Computed values

According to r2SCAN meta-GGA, CoTiO3 [R-3] (+3% biaxial strain in the (10-10) plane) has a net moment of 0.60 μB/atom. At the PBEsol0 level, ordered In$_{0.25}$Al$_{0.75}$Sb [Amm2, No. 38] shows a calculated smallest direct gap of 1.961 eV. At the r2SCAN meta-GGA level, Ca$_{2}$BiNbO$_{6}$ [Amm2, No. 38] shows a volume of 21.0 Å³/atom. At the DFT-LDA level, B1 hafnium mononitride shows a volume of 11.1 Å³/atom. Experiment gives it a volume of 11.53 Å³/atom (diffraction). According to r2SCAN meta-GGA, ordered Ga$_{0.5}$In$_{0.5}$Sb [P3m1, No. 156] has a bulk modulus of 47 GPa. According to DFT (PBE), FeCoB2 [P21/m] (-0.75% uniaxial strain along [010]) has a volume of 7.8 Å³/atom. According to SevenNet-0 (machine-learned potential), Pb$_{3}$CdSn$_{2}$S$_{6}$ [Cmmm, No. 65] has an energy of formation of -0.49 eV/atom. At the rSCAN level, 3R-niobium disulphide [R3m, No. 160] shows a density of states within about 0.2 eV of the Fermi level of 0.851 states/eV per atom and a mean Fermi velocity of 2.430 10⁵ m/s.